DFT results

* monoclinic Al₅P₂As₃ in No. 5, (100)-oriented surface, 17.7 Å film: hybrid DFT (HSE06) ionization potential 5.4 eV
* rhombohedral CsBiSTe in No. 160, (11-20)-oriented surface, 8.7 Å film: HLE17 ionization potential 5.0 eV
* orthorhombic Cu₂SiS₃ in No. 36, (110)-oriented surface, 10.9 Å film: EV93 ionization potential 4.8 eV
* orthorhombic Ag₂S₃ in No. 43, (010)-oriented surface, 12.3 Å film: DFT-PBEsol ionization potential 5.3 eV
* orthorhombic Bi₂O₂S in No. 58, (100)-oriented surface, 5.7 Å film: SOGGA ionization potential 5.2 eV
* Ba2CdP2 in Cmc21, (100) surface, 6.7 Å film: DFT-PBEsol ionization potential 3.4 eV
* PbFCl-type BiOBr, two-dimensional (2D) nanosheet, 2 layers: r²SCAN+rVV10 ionization potential 7.5 eV [lab value: BiOBr (P4/nmm): ionisation energy 5.94 eV (as-prepared powder, UPS)]
* tetragonal AgCd₂GaSe₄ in No. 121, (100)-oriented surface, 6.0 Å film: DFT (LDA) ionization potential 5.7 eV
* BaSrTe2 in R3m, (11-20) surface, 11.7 Å film: DFT-PBEsol ionization potential 4.1 eV
* RbBS₂, thin film exposing the (11-20) face, about 8 Å thick, with Na for the outermost Rb: DFT (r2SCAN) ionization potential 5.2 eV
* SrLa2S2F4 in I4/mmm, (100) surface, 4.0 Å film: DFT-PBEsol ionization potential 5.6 eV
* FeBi2HfO6 in P21/c, (010) surface, 12.0 Å film: TM ionization potential 4.3 eV
* orthorhombic MgCdTe₂ in No. 26, (110)-oriented surface, 7.9 Å film: HSE12s ionization potential 6.1 eV
* orthorhombic HfO₂ in No. 31, (100)-oriented surface, 5.1 Å film: hybrid DFT (HSE06) ionization potential 6.1 eV
* antiperovskite Sr₃GeO in No. 62, (100)-oriented surface, 3.5 Å film: DFT-PBEsol ionization potential 2.6 eV
* ZnTe in F-43m, (110) surface, 4.3 Å film: DFT (LDA) ionization potential 5.4 eV [lab value: ionisation energy 5.76 eV ((110) face)]
* orthorhombic Cd₃Zn₂SeTe₄ in No. 44, (010)-oriented surface, 8.8 Å film: DFT (r2SCAN) ionization potential 5.5 eV
* monoclinic Pt₃TiTeSe₇ in No. 8, two-dimensional (2D) nanosheet, 1 layer: rVV10 (remark: doubtful) ionization potential 5.6 eV
* orthorhombic Ga₂AlN₂P in No. 44, (100)-oriented surface, 8.5 Å film: DFT (r2SCAN) ionization potential 5.6 eV
* monoclinic MgCd₂Zn₂S₅ in No. 8, (010)-oriented surface, 3.9 Å film: r²SCAN+D4 ionization potential 6.4 eV
* orthorhombic Al₂GeO₅ in No. 63, (001)-oriented surface, 14.2 Å film: sX-LDA ionization potential 9.7 eV
* tetragonal YSc₂N₃ in No. 129, (100)-oriented surface, 9.8 Å film: MS-PBEl ionization potential 2.9 eV
* monoclinic CsHgFCl₂ in No. 11, (010)-oriented surface, 6.7 Å film: DFT (LDA) (remark: doubtful: the cells may differ in a second way, such as a distortion that only some of them made, so their differences needn't come from the stated change) ionization potential 6.4 eV
* tetragonal Na₂LiPSe₄ in No. 82, (100)-oriented surface, 14.2 Å film: hybrid DFT (HSE06) ionization potential 6.2 eV